Simulation summary

Crystal; Space group; System; experiment; Theory; Remark; Result
hexagonal KNbO2; P63/mmc; -; -; HSE06; -; computed smallest direct gap 2.28 eV
xenotime yttrium orthophosphate; I41/amd; -; density = 4.27 g/cm³ (xenotime); r2SCAN; -; "ρ 4.25 g cm⁻³; E_compound − E_competing phases -193 meV per atom; E_coh 6.45 eV/atom"
Pt8In2Si; P4/mmm; -; -; r2SCAN; -; computed E_gap 0.00 eV
orthorhombic La4IrPt3; Pmm2; -; -; r2SCAN; -; heat of formation -1.15 eV/atom
orthorhombic KMnBr3; Pnma; -; density = 3.87 g/cm³ (NH4CdCl3 type, powder, X-ray); r²SCAN+U+rVV10; -; "ρ 3.88 g cm⁻³; E_compound − E_competing phases 22 meV per atom"
rhombohedral NBT; R3; -; -; r2SCAN; -; bulk elastic modulus 120 GPa
monoclinic SrCa(CO3)2; P21/m; -; SrCa(CO3)2 (Pmc21): volume = 12.24 Å³/atom (diffraction); r2SCAN; -; atomic volume 12.5 Å3/atom
orthorhombic K2CdCl4; Cmmm; -; -; r²SCAN+rVV10; -; atomic volume 32.1 Å3/atom
trigonal CsKFe4O7; P312; -; -; HSE06; -; net magnetization 0.00 μ_B/atom
rhombohedral Y2SeCl2; R-3m; -; -; r²SCAN+rVV10; -; net magnetization 0.00 μ_B/atom
cubic Ti6ZnGe; Pm-3; -; -; r2SCAN; the magnetic order is undecided; "maximum magnetic moment on an individual atom 0.17 μB; μ0M 0.00 T; abs(P(EF)) 0.0 %; E(lowest non-FM order) − E(FM) -2 meV per magnetic atom"
thortveitite-type manganese(II) pyroarsenate; -; -; -; r2SCAN; -; "maximum magnetic moment on an individual atom 4.19 μB; μ0M 0.00 T; E(lowest non-FM order) − E(FM) -12 meV per magnetic atom"
trigonal BeTiN2; P3m1; start: r²SCAN; -; GW (G₀W₀@r²SCAN); -; computed E_gap 2.27 eV
Cs4Ba3Mg10P10; R-3m; -; -; LAK; -; heat of formation -0.88 eV/atom
tetragonal Tl2PtI6; P4/mnc; compare: mixture; -; PBEsol against the same mixture; -; E(compound) − E(competing-phase mixture) in PBEsol -27 meV per atom
monoclinic LaLuAl2O6; Cm; spin-unpolarized; -; r2SCAN; -; atomic volume 10.5 Å3/atom
tetragonal Tl2NiCoCl6; P4/mmm; transition: Néel; -; r²SCAN+U+rVV10 fit to orders; -; "mean-field Néel temperature T_N from energy mapping 417 K; Curie-Weiss temperature from energy mapping -454 K; magnon bandwidth W from a fit to the energies of magnetic configurations 125 meV; magnon speed from a fit to the energies of magnetic configurations 33.7 km/s"
hexagonal perovskite Ba5Ta4O15; -; gap: G0W0, wavelength: 589, thickness: 500; -; r²SCAN with independent particles and G0W0's gap, at 589 nm; -; "refractive index n at 589 nm (below the direct band gap) 2.06; birefringence at 589 nm (if below the direct band gap) 0.080"
orthorhombic WIrB4; Pmma; -; -; r2SCAN; -; atomic volume 9.3 Å3/atom
NaTl2ScF6; Fm-3m; -; -; r²SCAN0; -; atomic volume 15.7 Å3/atom
trigonal MgPdAg; P-3m1; -; -; r2SCAN; -; atomic volume 16.4 Å3/atom
BaZn2Sb2; Pnma; no spin; -; r2SCAN; -; heat of formation -0.67 eV/atom
tetragonal NaRu2P2; I4/mmm; -; -; r2SCAN; -; bulk elastic modulus 102 GPa
orthorhombic Mg2PoTe; Pna21; -; -; r²SCAN+rVV10; -; net magnetization 0.00 μ_B/atom